First-principles data

Q: What does GW (G0W0 from r²SCAN) give for ordered Si0.5Sn0.5 (space group F-43m)?
A: The computed E_gap is 1.11 eV.

Q: What does rev-vdW-DF2 give for α-tin monoselenide (-1.5% axial strain in the [001] direction)?
A: The volume is 27.2 Å³/atom.
When unstrained SnSe (Fm-3m) is measured, the volume is 27.27 Å³/atom (diffraction).